Computed values

Cs1 Nb1 O3 [Pm-3m] / HSE06@PBE / computed smallest direct gap 3.067 eV
ordered Ga$_{0.25}$Al$_{0.75}$N [Cm], under biaxial strain of -1.5% in the (001) plane / HSE06@PBE / computed smallest direct gap 4.999 eV [lab value: Ga0.25Al0.75N (alloy, wurtzite, P63mc): band gap = 5.25 eV (film, 300 K, deep-UV photoluminescence)]